First-principles data

Q: What does HSE06 give for Cs3Mn3V4O16 in P-1?
A: The computed E_g (direct) is 2.45 eV.

Q: What does HSE06 give for Bi2SF4 in P42/mnm?
A: The computed E_g (direct) is 2.50 eV, the bandgap calculated with spin–orbit coupling (SOC) is 1.44 eV and the computed minimum vertical band gap in the presence of SOC is 1.51 eV.

Task: estimate the HSE06 result for potassium thioarsenate (K₃AsS₄) in No. 62.
Answer: computed E_g (direct) 3.31 eV and bandgap calculated with spin–orbit coupling (SOC) 3.31 eV

Task: estimate the r2SCAN+U result for Cr2 Ge1 O8 Sn1 in No. 12.
Answer: computed E_g (direct) 0.18 eV and bandgap calculated with spin–orbit coupling (SOC) 0.18 eV

Q: What does r2SCAN+rVV10 give for Hg1 S4 Sb2 in No. 12?
A: The computed E_g (direct) is 1.34 eV and the bandgap calculated with spin–orbit coupling (SOC) is 1.31 eV.

Q: What does HSE06 give for C₄₂H₂₄N₄ in No. 2?
A: The computed E_g (direct) is 0.87 eV and the bandgap calculated with spin–orbit coupling (SOC) is 0.85 eV.

Q: What does r2SCAN+U give for Al1 Ca2 O5 V1 in No. 8?
A: The computed E_g (direct) is 1.34 eV.

Task: estimate the HSE06 result for Ca3 Co1 Nb2 O9 in No. 14.
Answer: computed E_g (direct) 3.77 eV

Q: What does HSE06 give for C₁₄H₁₁NO₃ in No. 4?
A: The computed E_g (direct) is 3.61 eV and the bandgap calculated with spin–orbit coupling (SOC) is 3.61 eV.

Task: estimate the HSE06 result for F6 Ni1 Sn2 in No. 147.
Answer: computed E_g (direct) 4.71 eV and bandgap calculated with spin–orbit coupling (SOC) 4.70 eV

Task: estimate the HSE06 result for Cl4 F2 Ge1 Tl2 in No. 12.
Answer: computed E_g (direct) 4.59 eV, bandgap calculated with spin–orbit coupling (SOC) 4.07 eV and computed minimum vertical band gap in the presence of SOC 4.54 eV

Q: What does r2SCAN+rVV10 give for Cs1 I6 La1 Li2 in No. 148?
A: The computed E_g (direct) is 3.62 eV and the bandgap calculated with spin–orbit coupling (SOC) is 3.23 eV.

Task: estimate the HSE06 result for Na3GaS3 in P21/c.
Answer: computed E_g (direct) 4.04 eV and bandgap calculated with spin–orbit coupling (SOC) 3.98 eV

Q: What does HSE06 give for Ga1 K1 O6 Se2 in No. 62?
A: The computed E_g (direct) is 5.13 eV and the bandgap calculated with spin–orbit coupling (SOC) is 5.12 eV.

Task: estimate the GW (G0W0 from r2SCAN) result for barium metaniobate (BaNb₂O₆) in No. 51.
Answer: computed E_g (direct) 4.04 eV, QP renormalization factor Z_VBM 0.73, quasiparticle renormalization factor Z at the CBM 0.79, bandgap calculated with spin–orbit coupling (SOC) 3.42 eV and computed minimum vertical band gap in the presence of SOC 4.04 eV
Experimentally, BaNb2O6 (C2221) has a band gap of 3.84 eV (powder, diffuse reflectance) and a band gap of 3.77 eV (powder, diffuse reflectance).

Q: What does HSE06 give for Bi2 Ga1 K1 Rb2 in No. 72?
A: The computed E_g (direct) is 0.68 eV, the bandgap calculated with spin–orbit coupling (SOC) is 0.13 eV and the computed minimum vertical band gap in the presence of SOC is 0.13 eV.